Simulation summary

| compound | symmetry | system | method | remark | result | measured |
|---|---|---|---|---|---|---|
| tetragonal FLi₄N | I4₁/a | neutral missing nitrogen atom (VN), cell size N_atoms = 24 | DFT-PBEsol | doubtful | net spin magnetic moment per cell 0.208 Bohr magnetons; largest single-site spin moment (m_max) 0.003 Bohr magnetons | - |
| rhombohedral ordered SnS₀.₂Se₀.₈ | R3̄m | (112̄0) surface, thickness t = 4.2 Å | DFT (LDA) | - | VBM depth below vacuum 4.95 eV | - |
| gamma-InSe | R3m | - | DFT (LDA) | - | formation energy from the elements -0.50 eV per atom | formation enthalpy = -118 kJ/mol (at 298 K) |
| cubic Ti | Fm3̄m | - | revPBE | - | average volume per atom 17.8 Å³/atom | Ti (P63/mmc): volume = 17.66 Å³/atom (diffraction) |
| hexagonal B₄TaTi | P6/mmm | neutral missing tantalum atom (VTa), 24-atom cell, chemical potentials of the pure elements | SevenNet-l3i5 (machine-learned potential) | - | formation energy E_f 2.66 eV | - |
| InGaN2 | I-42d | (110) surface, 3.4 Å film | RPBE | - | conduction band minimum below the vacuum level 3.65 eV | - |
| monoclinic NiPS₃ | C2/m | neutral missing nickel atom (VNi), cell size N_atoms = 30 | vdW-DF2 | - | net spin magnetic moment per cell 0.000 Bohr magnetons; largest single-site spin moment (m_max) 1.142 Bohr magnetons | - |
| trigonal ordered Si₀.₅Ge₀.₅ | P3m1 | (112̄0) surface, 8.0 Å thick hydrogen-passivated film | r2SCAN+SOC | - | conduction band minimum below the vacuum level 3.34 eV | - |
| Ge2SiC | P3m1 | (11-20) surface, 5.2 Å film | DFT (r2SCAN) | - | VBM depth below vacuum 4.92 eV | - |
| diamond-cubic Ge | Fd3̄m | - | GFN1-xTB (tight binding) | - | average volume per atom 24.4 Å³/atom | volume = 22.63 Å³/atom (diffraction) |
| orthorhombic Ag₆AlSn | Pmm2 | cadmium at the silver position (CdAg) (site 4 of 4), on 1 of 24 sublattice sites | PET-OMat-S (machine-learned potential) | - | substitution energy E_sub 0.11 eV | - |
| Hf4N3 | I4/mmm | Bi substituting for Hf (5-fold site), 25% Bi | DFT-PBEsol | - | DOS within ~0.4 eV of EF 0.543 states/eV per atom | - |